Simulation summary

| compound | space group | case | method | remark | result | experimental value |
|---|---|---|---|---|---|---|
| La3CSb | No. 221 | - | GGA-PBEsol | - | volume 27 A^3/atom | - |
| CsK4H5 | No. 12 | - | GGA-PBEsol | - | effective mass of electrons 0.56 m₀ | - |
| B6PAs3Sb2 | P3m1 | - | GGA-PBEsol | - | K0 129 GPa | - |
| MgSn2S2Se | No. 139 | - | r²SCAN | - | absorption edge at α = 10 μm⁻¹ 1.667 eV; spectral reflectance at 589 nm 44.09 %; real part of the complex refractive index at 589 nm 4.517; extinction coefficient k at 589 nm 1.370; real part of the complex refractive index at 193 nm 1.691; extinction coefficient k at 193 nm 1.878 | - |
| SbSe2S3F | No. 1 | fixed AsSe2S3F cell | PET-MAD-S 1.6+D3(BJ) (machine-learned potential) | without LO-TO splitting | highest Γ-point phonon frequency 459 cm⁻¹ | - |
| Cd5S2Se3 | No. 160 | (0001) plane strained biaxially by +0.5% | r²SCAN | - | calculated Eg (direct) 1.069 eV | - |
| NbPdGa | No. 194 | - | SevenNet-0 (machine-learned potential) | - | K0 181 GPa | - |
| Ba4Hf3SnO12 | No. 123 | - | LAK | - | volume 15 A^3/atom | - |
| Cs3Rb2CuSb2 | No. 166 | shear strain of +3% between the [0001] and [11-20] directions | r²SCAN | - | calculated band gap Eg 1.4 eV | - |
| L21 TiCu2Al | - | (001) plane strained biaxially by +0.8% | DFT-LDA | without LO-TO splitting | highest Γ-point phonon frequency 303 cm⁻¹ | - |
| AlPtNiZn | No. 119 | - | DFT-LDA | - | average DOS within approximately ±0.2 eV of the Fermi level 0.343 states/eV per atom; mean Fermi velocity ⟨vF⟩ 7.139 10⁵ m/s | - |
| Cu2HgPbS4 | No. 121 | (001) plane strained biaxially by +1% | PET-OMat-S (machine-learned potential) | - | volume 23 A^3/atom | - |
| Y2SiSe | No. 166 | - | r2SCAN-L | - | volume 25 A^3/atom | - |
| Mg2Ga | P-62m | - | r²SCAN | - | volume 20 A^3/atom | Mg2Ga (P-62c): volume = 20.15 Å³/atom (diffraction) |
| TiNi2 | No. 227 | - | WC | - | lowest ω_opt(Γ) (< 0 if imaginary) 50.38 cm⁻¹ | - |
| PbCdSn2Se4 | P2/m | -1.5% uniaxial strain along [100] | HISS | - | calculated band gap Eg 0.0 eV | - |
| Ca2TlInBr5Cl | No. 1 | - | GGA-PBEsol | - | lowest ω_opt(Γ) (< 0 if imaginary) 35.84 cm⁻¹; average high-frequency dielectric constant 3.847; static refractive index n(0) averaged over directions 1.961 | - |
| WNbZrSnS8 | No. 2 | - | SG4 | - | average DOS within approximately ±0.4 eV of the Fermi level 0.359 states/eV per atom | - |
| copper molybdate-III | - | (010) plane strained biaxially by -1.5% | r²SCAN | not the ground state | largest atomic spin magnetic moment 0.686 μB; E_strain 3.235 meV atom⁻¹; half-trace of the in-plane stress tensor (compression negative) -3.165 GPa | - |
| AgRb2VO4 | I-42m | at 2.5 GPa | BLYP | - | average high-frequency dielectric constant 3.356; static refractive index n(0) averaged over directions 1.832; optical anisotropy Δn (ne − no) 0.171 | - |
| La2Cu | No. 58 | - | BLYP | - | formation enthalpy 0.0 eV atom⁻¹ | - |
| SnPbGe3Si3 | Pm | -1.6% biaxial strain in the (001) plane | PBEsol0 | - | E_strain 8.682 meV atom⁻¹; half-trace of the in-plane stress tensor (compression negative) -3.631 GPa | - |
| Y2AuZnSi2 | P-6m2 | - | DFT-LDA | - | average DOS within approximately ±0.2 eV of the Fermi level 0.624 states/eV per atom | - |
| B8 barium oxide | - | - | GGA-PBEsol | - | lowest ω_opt(Γ) (< 0 if imaginary) 81.78 cm⁻¹; average lattice thermal conductivity at room temperature 4.200 W/m·K; basal-plane (⊥ c) lattice thermal conductivity at room temperature 3.899 W/m·K; c-axis κ_lat at room temperature 4.802 W/m·K; average κL at room temperature (isotopically pure) 4.209 W/m·K | BaO (Fm-3m): thermal conductivity = 3 W/(m K) (ceramic, 298 K), thermal conductivity = 3 W/(m K) (300 K, experimental value quoted from Landolt-Börnstein) |